Simulation summary

With HSE, we obtain for CaBiSbO6 (space group P312) a calculated band-gap energy of 3.2 eV.
With r2SCAN+rVV10, we obtain for stannite Cu2CdGeTe4 a net magnetic moment μ of 0.0 Bohr magnetons per atom.
Calculations on Pd5Cu2In2 (space group Cmcm) (spin-orbit: if heavy) with r²SCAN yield a phonon-limited resistivity at 300 K along the most conductive direction (r2SCAN, with any spin-orbit correction) of 3.45 μΩ·cm, a resistivity along the most resistive direction divided by that along the least resistive (r²SCAN, any spin-orbit correction included) of 1.38, a Ziman resistivity ρe-ph at T = 77 K (r²SCAN plus SOC correction, if any) of 0.76 μΩ·cm, a temperature coefficient of the phonon-limited resistivity at 300 K (r2SCAN, with any spin-orbit correction) of 0.351 % per K, a Drude scattering time τ at 300 K of 31.9 fs and a Drude plasma frequency calculated with r2SCAN of 6.08 eV.
Calculations on the (1 -1 0) surface plane of Cs3(P2O2F10)(PF6) (space group P-1) with r2SCAN+rVV10 yield an ionization energy of 6.3 eV.
Calculations on NaSr4Al2B8O18Cl3 (space group P4_2nm) with r²SCAN yield an average volume per atom of 13 Å3/atom.
Calculations on SiAs (space group R3m) with HSE yield a calculated band-gap energy of 0.9 eV. Experimentally, SiAs (C2/m) has a band gap of 1.45 eV (powder, diffuse reflectance).
With r2SCAN+rVV10, we obtain for KCdCl3 (space group Pnma) a ΔEf of -1.8 eV/atom. In the lab, it shows a formation enthalpy of -844.7 kJ/mol (298 K, quoted from Glushko's handbook).
With GGA-PBEsol, we obtain for Nb3CAs (space group Cmcm) a net magnetic moment μ of 0.0 Bohr magnetons per atom.